According to DFT-HSE06, HoSeF (Pnma) (remark: 4f levels left out) has a calculated band gap of 3.82 eV.
At the DFT-HSE06 level, BiRuO4 (#14) shows a calculated band gap of 1.35 eV.
According to DFT-r2SCAN, As4Se3 (tetraarsenic triselenide) (#62) has a calculated band gap of 1.80 eV.
According to DFT-r2SCAN, NbIr2 (#141) has a calculated band gap of 0.00 eV.
According to DFT-r2SCAN, BaZnGeSe4 (#40) has a calculated band gap of 1.83 eV. As measured, it has a band gap of 2.46 eV (powder).
At the DFT-HSE06 level, Rb2TeO3 (C2/m) shows a calculated band gap of 4.78 eV.
At the DFT-HSE06 level, In3AsP2 (#44) shows a calculated band gap of 0.98 eV.
At the OFR2 level, eta carbide (Fe2C) shows a calculated band gap of 0.00 eV.
According to DFT-r2SCAN, SrPd (#63) has a calculated band gap of 0.00 eV.
According to DFT-HSE06, Ag2MgGeS4 (I-4) has a calculated band gap of 2.43 eV.
At the DD-RSH-CAM with spin-orbit coupling level, Cu3AsS4 (#31) shows a calculated band gap of 1.12 eV. In the lab, Cu3AsS4 (Pmn21) shows a band gap of 1.28 eV (powder, diffuse reflectance absorption edge).
At the DFT-HSE06 level, SrSb4O11 (#182) shows a calculated band gap of 2.59 eV.
According to DD-r2SCANH with spin-orbit coupling, ZnScGaO4 (#10) has a calculated band gap of 5.35 eV.
At the DD-r2SCANH with spin-orbit coupling level, Ba3SbBO3 (#194) shows a calculated band gap of 2.90 eV.
According to DFT-r2SCAN, Ce2Pt3Al5 (#36) (no spin) has a calculated band gap of 0.00 eV.
At the r2SCAN+rVV10 level, CdMnAl4S8 (#81) shows a calculated band gap of 2.98 eV.